First-principles data

Task: estimate the optB86b-vdW result for tetragonal BaSrHfZrO<sub>6</sub> in P4/nmm (remark: doubtful: it includes the strain energy of another functional's geometry).
Answer: E<sub>f</sub> -3.6 eV per atom

Task: estimate the HSE06@PBE result for an isolated sheet of ε-indium monoselenide in P-6m2 (number of layers: 3).
Answer: calculated direct band gap 1.381 eV
Experimentally, InSe (P-6m2) has an optical gap of 2.84 eV (film, 1 layer, 300 K, photoluminescence).

Q: What does r2SCAN+D3(BJ) give for a (100) slab of Hf<sub>2</sub>Pd (t ≈ 8 Å, outermost Pd atoms replaced with Au)?
A: The WF is 3.6 eV.

Q: What does r2SCAN+D3(BJ) give for the (100) facet of rutile-type iridium oxide (6.8-Å-thick slab)?
A: The DOS within ~0.2 eV of E<sub>F</sub> is 0.715 states/eV per atom.